Calculated properties

With DFT-PBEsol, we obtain for V2NiO6 [P-1] (+1% uniaxial strain parallel to [001]) a longest center-to-vertex distance in the V coordination polyhedron of 1.995 Å and a strain averaged over the two transverse directions of -0.269 %.
As measured, CdSnAs2 (I-42d) has a transverse speed of sound of 2.06 km/s and a Debye temperature of 228 K (chalcopyrite, ceramic, calorimetric, heat capacity). With PET-OMAD-S (machine-learned potential), we obtain for chalcopyrite CdSnAs2 [I-42d] a C44 of 33.05 GPa, a Poisson's ratio νH in the Hill approximation of 0.302, a longitudinal acoustic velocity (polycrystalline average) of 3.918 km s⁻¹, a S-wave velocity of the polycrystalline material of 2.086 km s⁻¹ and a Debye temperature from elastic constants of 228.5 K.
Measurements on Ti4Cu3CaO12 (Im-3) find a volume of 10.01 Å³/atom (diffraction). Calculations on Ti4Cu3CaO12 [Im-3] with DFT-PBE yield a V/N of 10.4 Å^3/atom.
With DFT (LDA), we obtain for ScIn2GaO6 [R3] a V/N of 11.4 Å^3/atom.
Calculations on Pb2SbVO6 [Pmm2] (+1% uniaxial strain along [010]) with DFT-PBEsol yield a net magnetization of 0.12 Bohr magnetons per atom.
Calculations on AlLaMgO4 [I4mm] with DFT (r2SCAN) yield an electron effective mass m* of 0.38 m₀.
Calculations on AlSe [C2/m] with PET-MAD-S 1.6+D3(BJ) (machine-learned potential) yield a softest optical mode frequency at q = 0 (negative if unstable) of 112.8 cm⁻¹.
Calculations on Tl2ClI [Amm2] with GLLB-SC yield an electron effective mass m* of 0.38 m₀.
With DFT-PBE, we obtain for Sc4AlN5 [R-3m] (-3.6% biaxial strain in the (0001) plane) an E_strain of 47.27 meV/atom and an average in-plane normal stress (+ tensile, − compressive) of -20.44 GPa.
Calculations on Ag3Ni [P4/mmm] with DFT (LDA) yield a V/N of 14.7 Å^3/atom.
With DFT-PBEsol, we obtain for LiFeAsO4 [Pnma] (on the lattice of LiFePO4) a net magnetization of 0.57 Bohr magnetons per atom.
Calculations on ZrVF6 [Fm-3m] with DFT-PBE yield a calculated bandgap of 1.16 eV.